DFT results

CsCl-type CaCd
functional: MACE-MPA-0 (machine-learned potential)
mean atomic volume: 28.6 Å^3/atom

Pd2CuIn (space group P3m1)
functional: LDA
mean atomic volume: 15.0 Å^3/atom

B3 AlP, P = 2 GPa
functional: PET-MAD-S 1.6 (machine-learned potential)
mean atomic volume: 20.0 Å^3/atom

rutile MgF2 (space group P42/mnm), -1% uniaxial strain along [001]
functional: PET-MAD-S 1.6 (machine-learned potential)
mean atomic volume: 10.8 Å^3/atom
measured: unstrained MgF2 (P42/mnm): volume 10.88 Å³/atom (diffraction)

theta-TaN (space group P-6m2), at 3 GPa
functional: r2SCAN
mean atomic volume: 10.7 Å^3/atom
measured: TaN (P-6m2) at ambient pressure: volume 10.78 Å³/atom (diffraction)

LiI (space group Fm-3m)
functional: PBEsol
mean atomic volume: 25.7 Å^3/atom
measured: volume 27.00 Å³/atom (diffraction)

ZnSiN2 (space group P3m1)
functional: PET-OMat-S (machine-learned potential)
mean atomic volume: 10.8 Å^3/atom

zinc-blende GaAs (space group F-43m), uniaxially strained by +1.2% along [110]
functional: PET-OMAD-S (machine-learned potential)
mean atomic volume: 22.9 Å^3/atom
measured: unstrained GaAs (F-43m): volume 22.59 Å³/atom (diffraction)